At the HSE06@PBE level, monoclinic Ge$_{2}$CO$_{6}$ in C2, monoclinic (shear strain of +3% between the [010] and [100] directions) shows a calculated E$_{gap}$ of 5.69 eV.

According to LAK, zincblende Si$_{0.5}$Sn$_{0.5}$ has a bulk modulus of 61 GPa.

At the DFT-PBEsol level, rocksalt LaSb in Fm$\bar{3}$m, cubic shows a near-Fermi-level density of states (DOS, window half-width ≈ 0.2 eV) of 0.153 states/eV per atom and a mean Fermi velocity ⟨v$_{F}$⟩ of 5.193 10⁵ m/s.

According to PBE+D3(BJ), hexagonal WMoS$_{2}$Se$_{2}$ in P$\bar{6}$m2, hexagonal ((0001) in-plane biaxial strain of +3.6%) has an a-axis length of 3.329 Å, a c of 12.26 Å, a calculated density of 7.082 g cm⁻³, an average nearest-neighbour interatomic distance of 2.494 Å, a shortest Se–neighbor distance in the first coordination shell of 2.543 Å and a longest center-to-vertex distance in the Se coordination polyhedron of 2.543 Å.

At the DFT-PBE level, tetragonal Pb$_{2}$ZrTiO$_{6}$ in P4mm, tetragonal shows a polycrystalline transverse sound velocity of 2.114 km s⁻¹ and a Debye temperature from elastic wave velocities of 289.2 K.

According to MACE-MPA-0 (machine-learned potential), InCu3S3 in R-3 has a lowest Γ-point phonon frequency excluding acoustic modes (imaginary reported as negative) of 68.34 cm⁻¹.

According to DFT-PBEsol, CaVO3 in Cmcm has a total magnetic moment per atom of 0.20 μB per atom.

According to WC, anatase (TiO$_{2}$) (at p = 9 GPa) has a calculated E$_{gap}$ of 1.94 eV. In the lab, TiO2 (I41/amd) at ambient pressure shows a band gap of 3.4 eV.

At the DFT-r2SCAN level, tetragonal CoNiSi$_{4}$ in P4/mmm, tetragonal shows a cell volume per atom of 12.6 Å3/atom.

At the MACE-MPA-0 (machine-learned potential) level, Li4Au2CdSn in R3m shows a lowest Γ-point phonon frequency excluding acoustic modes (imaginary reported as negative) of 39.19 cm⁻¹.

According to DFT-r2SCAN, monoclinic GaY$_{2}$BN$_{4}$ in Cm, monoclinic has a calculated direct band gap of 0.814 eV.

At the DFT (LDA) level, tetragonal Al₂GaInN₄ in P4̄2m, no. 111 (+3% (100) biaxial strain) shows a c of 4.648 Å, a calculated density of 5.165 g cm⁻³, an average nearest-neighbour interatomic distance of 1.946 Å, a shortest Ga–neighbor distance in the first coordination shell of 1.971 Å, a longest center-to-vertex distance in the Ga coordination polyhedron of 1.971 Å and a strain perpendicular to the (100) plane of -3.621 %.

At the PBE0@PBE level, monoclinic ordered In$_{0.75}$Al$_{0.25}$N in Pm, monoclinic (uniaxial [100] strain of -1%) shows a calculated E$_{gap}$ of 2.03 eV.

At the PET-OMat-S (machine-learned potential) level, trigonal Pd$_{2}$HgSe$_{3}$ in P$\bar{3}$m1, trigonal (remark: without LO-TO splitting) shows a highest-frequency Γ mode without LO–TO splitting of 234 cm⁻¹.

According to PBE+D3, trigonal ordered In$_{0.5}$Al$_{0.5}$Sb in P3m1, trigonal (shear strain of +1.8% between the [11$\bar{2}$0] and [0001] directions) has a calculated direct band gap of 0.419 eV.

At the DFT-r2SCAN level, monoclinic Cs$_{2}$AlGaS$_{4}$ in C2, monoclinic ((001) in-plane biaxial strain of +2.4%) shows an electron effective mass m* of 0.39 m0.

According to TPSS, orthorhombic Pb$_{2}$BiTaO$_{6}$ in Pmm2, orthorhombic has an electron effective mass m* of 0.55 m0.

At the DFT-PBEsol level, trigonal CrTiNbN$_{3}$ in P$\bar{3}$m1, trigonal (0% unlike-species pairs, P$\bar{3}$m1 ordering) shows a formation energy of -1.23 eV/atom.

At the DFT (LDA) level, rhombohedral TaWCSi in R3m, rhombohedral shows a formation energy of -0.21 eV/atom.

According to rev-vdW-DF2, monoclinic Tl$_{4}$Ga$_{4}$SSe$_{7}$ in Pm, monoclinic ((001) in-plane biaxial strain of +2%) has a strain energy of 4.517 meV atom⁻¹ and a mean in-plane normal stress in the tension-positive convention of 1.312 GPa.

At the RPBE level, trigonal Lu$_{2}$ScMg$_{9}$ in P$\bar{3}$m1, trigonal shows a bulk modulus of 41 GPa.

At the DFT-PBE level, hexagonal BaTiTe$_{3}$ in P6$_{3}$/mmc, hexagonal shows a cell volume per atom of 32.4 Å3/atom.

According to DFT-PBEsol, orthorhombic ordered W$_{0.5}$Mo$_{0.5}$O$_{2}$ in Cmmm, orthorhombic (at p = 8 GPa) has a cell volume per atom of 10.6 Å3/atom.

According to HSE06@PBE, orthorhombic ordered Sn$_{0.75}$Ge$_{0.25}$O$_{2}$ in Immm, orthorhombic has a calculated direct band gap of 2.328 eV.